Q: What does r2SCANh give for Y₃Sc₂Al₃O₁₂ garnet?
A: The average volume per atom is 11.7 Å3/atom.
In the lab, it shows a volume of 11.55 Å³/atom (diffraction).